Benchmark for KLaCr2O8 (P21/c)

Volume. Calculations give 14.91 Å³/atom with r2SCANh, 14.99 Å³/atom with r²SCAN, 14.99 Å³/atom with r2SCAN+U and 15.3 Å³/atom with HSE. In the lab it is 15.01 Å³/atom (diffraction).